First-principles data

| compound | symmetry | system | expt. | functional | remark | result |
|---|---|---|---|---|---|---|
| ordered Hg0.5Zn0.5Se | #160 | - | - | PET-OMat-S (machine-learned potential) | - | lowest optical phonon at the zone centre (negative if imaginary) 21.59 cm⁻¹ |
| Ta6AgAu3 | Amm2 | - | - | r2SCAN | - | lowest optical phonon at the zone centre (negative if imaginary) 54.92 cm⁻¹ |
| MoWB | #63 | - | - | PET-MAD-S 1.6 (machine-learned potential) | - | volume 12.2 Å³ per atom |
| Ti3MoCu2 | #123 | - | - | LDA | - | density of states within about 0.4 eV of the Fermi level 1.117 states/eV per atom |
| RbCO3 | #167 | - | RbCO3 (P21/c): volume 15.37 Å³/atom (diffraction) | HSE06 | - | volume 20.8 Å³ per atom |
| BaPdZnSi | #160 | - | - | optPBE-vdW | - | volume 24.1 Å³ per atom |
| Sr2ThLi2S5 | #12 | - | - | SG4 | - | elastic Debye temperature 303.8 K |
| Pt4AlGa3Ge4 | P-43m | -1% uniaxial strain along [001] | - | PBEsol | - | density of states within about 0.4 eV of the Fermi level 0.311 states/eV per atom; energy relative to the unstrained cell 0.339 meV/atom; uniaxial stress, positive in tension -0.593 GPa |
| Ba2SrCu3O6 | #12 | biaxially strained by +2.4% in the (100) plane | - | r2SCAN | - | lattice constant a 9.153 Å; lattice constant b 5.719 Å; lattice constant c 6.842 Å; density 6.026 g/cm³; mean distance to the nearest neighbour 2.171 Å; shortest distance from O to its first shell of neighbours 1.998 Å |
| HfTiS4 | C2/c | - | - | TPSS | doubtful: it includes the strain energy of another functional's geometry | formation energy -1.46 eV per atom |
| InGa2Sb3 | #119 | - | - | PET-MAD-S 1.6+D3(BJ) (machine-learned potential) | - | volume 30.4 Å³ per atom |
| TaCo2In | Fm-3m | - | - | MACE-MPA-0 (machine-learned potential) | - | lowest optical phonon at the zone centre (negative if imaginary) 156.3 cm⁻¹ |
| ordered Hf0.5Zr0.5SeTe | #10 | - | - | LAK | - | density of states within about 0.2 eV of the Fermi level 0.111 states/eV per atom |
| CuPt | #123 | - | - | HISS | - | volume 13.6 Å³ per atom |
| Bi3Sb2S | #164 | - | - | SCAN | - | theoretical band gap 0.00 eV |
| VInAsF6 | P3 | on the lattice of VInSbF6 | - | N12-SX | - | theoretical band gap 2.56 eV |
| BaSnZr2O6 | #44 | - | - | r2SCAN | - | hole mass (harmonic mean over directions) 1.034 m_e |
| GeBiTe2Se | C2 | +1% biaxial strain in the (001) plane | - | HSE06+D3(BJ) | - | theoretical smallest direct gap 0.413 eV; energy relative to the unstrained cell 1.471 meV/atom; mean in-plane stress, positive in tension 0.782 GPa |
| BaAuZn2 | #166 | - | - | WC | - | theoretical band gap 0.00 eV |
| Rb2PtF4Cl2 | #139 | - | - | optB88-vdW | - | volume 20.2 Å³ per atom |
| KTlO2 | R-3m | - | - | PBEsol | doubtful | static dielectric constant 13.3 |
| HfV3P2 | #107 | biaxially strained by -1.5% in the (110) plane | - | r2SCAN | - | strain normal to the (110) plane 0.726 % |
| GaTe | #166 | +0.75% axial strain in the [11-20] direction | unstrained GaTe (C2/m): volume 29.94 Å³/atom (diffraction) | r²SCAN+D3(BJ) | - | volume 30.6 Å³ per atom |
| K6B2Sb3As | #1 | - | - | r2SCAN | - | static dielectric constant 9.5 |
| FePd2Cu | #123 | +0.75% axial strain in the [001] direction | - | PBEsol | - | density of states within about 0.2 eV of the Fermi level 0.670 states/eV per atom; mean Fermi velocity 4.514 10⁵ m/s; spin polarisation near the Fermi level -49.19 %; largest spin moment on one atom 3.002 μB; energy relative to the unstrained cell 0.147 meV/atom; uniaxial stress, positive in tension 0.688 GPa |
| ordered Ge0.25Si0.75 | #115 | external pressure of 2 GPa | - | HSE06 | - | theoretical smallest direct gap 1.215 eV |
| V4InZnC2 | P-6m2 | - | - | MACE-MPA-0 (machine-learned potential) | - | bulk modulus 172 GPa |
| Rh2SbAsSe2 | #4 | - | - | HSE06 | - | formation energy -0.77 eV per atom |
| BeZnSi2As4 | #82 | - | - | N12 | - | bulk modulus 82 GPa |
| Si2GeSSe5 | P3m1 | - | - | HSE12 | - | theoretical smallest direct gap 1.624 eV |
| AuInAt4 | #82 | - | - | r2SCAN | - | hole mass (harmonic mean over directions) 0.530 m_e |
| ZnTi2Mo | P4/mmm | - | - | PBEsol | - | density of states within about 0.2 eV of the Fermi level 0.940 states/eV per atom; mean Fermi velocity 3.237 10⁵ m/s; shear modulus (Hill average) 45.10 GPa; Young's modulus (Hill average) 122.5 GPa; elastic constant C11 232.6 GPa; elastic constant C12 124.0 GPa |